Q: What does DFT-HSE06 give for CuInSiTe4 (I-4)?
A: The formation energy from the elements is -0.29 eV/atom.

Q: What does DFT-r2SCAN give for CeSn3 (Pm-3m) (remark: the magnetic order is undecided)?
A: The site magnetic moment (max.) is 0.94 μ_B, the saturation magnetic polarisation Js is 0.11 T, the absolute DOS spin polarization at EF is 10 % and the E(lowest non-FM order) − E(FM) is 1 meV per magnetic atom.

Q: What does r²SCAN+rVV10 give for the (010) facet of orthorhombic SiSe (#36)?
A: The E_vac − E_VBM is 4.95 eV.

Task: estimate the DFT-r2SCAN result for the (101̄4) facet of rhombohedral V₃N₂ (#167).
Answer: surface energy γ 2.53 J/m²

Task: estimate the rev-vdW-DF2 result for hexagonal YZnGe (#194).
Answer: calculated density 6.29 g/cm^3, energy relative to competing phases -53 meV per atom and density of states at the Fermi level 0.19 per eV per atom

Q: What does DFT-r2SCAN give for trigonal Ca₉Pb₃O₂ (#164)?
A: The shear elastic modulus is 41 GPa and the Young's modulus E is 96 GPa.

Q: What does r²SCAN+rVV10 give for NdAgHg (P-6m2) (remark: 4f moments left out; the magnetic order is undecided)?
A: The site magnetic moment (max.) is 0.05 μ_B, the saturation magnetic polarisation Js is 0.01 T, the absolute DOS spin polarization at EF is 9 % and the E(lowest non-FM order) − E(FM) is 1 meV per magnetic atom.

Task: estimate the DFT-r2SCAN result for cubic CaIn₇ (#225).
Answer: shear elastic modulus 12 GPa and Young's modulus E 33 GPa

Task: estimate the HSEsol result for tetragonal ordered ZnTe₀.₅S₀.₅ (#122).
Answer: electronic contribution to the dielectric constant 6.50, wavenumber of the lowest optical phonon at the Γ point 70 cm-1 and highest zone-centre phonon wavenumber with the longitudinal-optical (LO) correction 330 cm-1

Task: estimate the DFT-r2SCAN result for the (100) facet of monoclinic ZrFe₃Ge₂ (#11).
Answer: surface energy γ 1.42 J/m²

Q: What does DFT-r2SCAN give for Hf4GaC3 (P63/mmc)?
A: The calculated density is 11.84 g/cm^3, the energy relative to competing phases is -2 meV per atom, the cohesion energy is 7.38 eV/atom and the density of states at the Fermi level is 0.15 per eV per atom.

Q: What does DFT-r2SCAN give for MgAu3 (Pm-3m)?
A: The V/N is 17.3 A^3/atom.
Experimentally, MgAu3 (Cmcm) has a volume of 16.92 Å³/atom (diffraction).